DFT results

compound  symmetry  case  method  volume [Å³ per atom]  experiment
CSi7  Pm  -  GGA-PBE  17.6  -
GeSi<sub>11</sub>  Pmm2, no. 25  +3% uniaxial strain along [010]  GGA-PBEsol  20.7  -
CaF2-type CoSi<sub>2</sub>  -  -  GGA-PBEsol  12.5  volume 12.87 Å³/atom (diffraction)
Cd<sub>2</sub>Zn<sub>2</sub>S<sub>3</sub>Se  P3m1, no. 156  -1.5% biaxial strain in the (0001) plane  Stillinger-Weber (force field)  22.6  -
InB<sub>3</sub>N<sub>2</sub>P<sub>2</sub>  Cm, no. 8  -  PBE+D3(BJ)  12.9  -
Cs<sub>2</sub>NaInF<sub>6</sub> double perovskite  -  -  LDA  16.2  volume 17.65 Å³/atom (diffraction)
TaCrN<sub>2</sub>  P-6, no. 174  -  PW91  10.4  -
4H-SiC  -  +1.6% biaxial strain in the (11-20) plane  GFN1-xTB (tight binding)  11.6  unstrained SiC (R3m): volume 10.36 Å³/atom (diffraction)
Mg3CdO4  Pm-3m  -1% biaxial strain in the (001) plane  PET-OMat-S (machine-learned potential)  10.9  -
ordered W<sub>0.5</sub>Mo<sub>0.5</sub>  Cmme, no. 67  +0.75% biaxial strain in the (001) plane  GGA-PBE  16.2  -
ordered In<sub>0.375</sub>Al<sub>0.625</sub>Sb  Cm, no. 8  -  GGA-PBEsol  31.1  -
Ba<sub>2</sub>CuTeSe<sub>6</sub>  I4/m, no. 87  at 1 GPa  GGA-PBEsol  27.0  -
C2Ge5Si5  Pm  -  GGA-PBE  18.2  -
YNbO<sub>4</sub>  P-4m2, no. 115  -  GGA-PBEsol  11.3  YNbO4 (C2/c): volume 12.22 Å³/atom (diffraction)
1T-TiSe<sub>2</sub>  P-3m1, no. 164  +2% biaxial strain in the (0001) plane  LDA  20.7  unstrained TiSe2 (P-3m1): volume 21.60 Å³/atom (diffraction)
Ta<sub>2</sub>CrC<sub>3</sub>  Immm, no. 71  -  GGA-PBEsol  10.3  -
LiIn  Pm-3m, no. 221  -  r²SCAN  19.1  LiIn (Fd-3m): volume 19.53 Å³/atom (diffraction)
Zr3TiO8  I-42m  +1% biaxial strain in the (110) plane  SevenNet-l3i5 (machine-learned potential)  11.5  -
Sr<sub>2</sub>CuWS<sub>6</sub>  Fm-3m, no. 225  -  GGA-PBE  21.7  -
m-HfO<sub>2</sub>  -  +1.5% biaxial strain in the (001) plane  GGA-PBEsol  11.5  unstrained HfO2 (P21/c): volume 11.53 Å³/atom (diffraction)
Cu<sub>2</sub>NiSn  Pmmn, no. 59  +1.5% biaxial strain in the (001) plane  GGA-PBE  14.5  unstrained Cu2NiSn (Fm-3m): volume 13.26 Å³/atom (diffraction)
YScIn<sub>2</sub>N<sub>4</sub>  P2/m, no. 10  -  LDA  12.4  -
ilmenite MgTiO<sub>3</sub>  -  -3% uniaxial strain along [11-20]  rigid-ion Morse (force field)  10.4  unstrained MgTiO3 (R-3): volume 10.25 Å³/atom (diffraction)
CoI<sub>2</sub>  R-3m, no. 166  at 3 GPa  LDA  23.8  -
Ga<sub>3</sub>Al<sub>3</sub>N<sub>2</sub>P<sub>4</sub>  Cm, no. 8  -0.8% biaxial strain in the (010) plane  LDA  16.4  -
Au2C  P42/mnm  -  GGA-PBEsol  15.2  -
LaFeTe<sub>3</sub>  Pm-3m, no. 221  -  GGA-PBE  28.3  -
Sm<sub>3</sub>Mn<sub>4</sub>Co<sub>7</sub>B<sub>4</sub>  Cmmm, no. 65  -  GGA-PBE  12.6  -
Mo₂SSeTe₂  P6̄m2  P6̄m2 configuration, 14% heteroatomic pairs  LDA  20.7  -
chalcopyrite AgGaS<sub>2</sub>  I-42d, no. 122  -  GGA-PBE  22.1  volume 21.15 Å³/atom (diffraction)
WMo2N3  P-6m2  -1% biaxial strain in the (11-20) plane  PET-OMat-S (machine-learned potential)  10.0  -
Cs<sub>2</sub>AuO<sub>4</sub>  I4/mmm, no. 139  -  GGA-PBE  19.8  -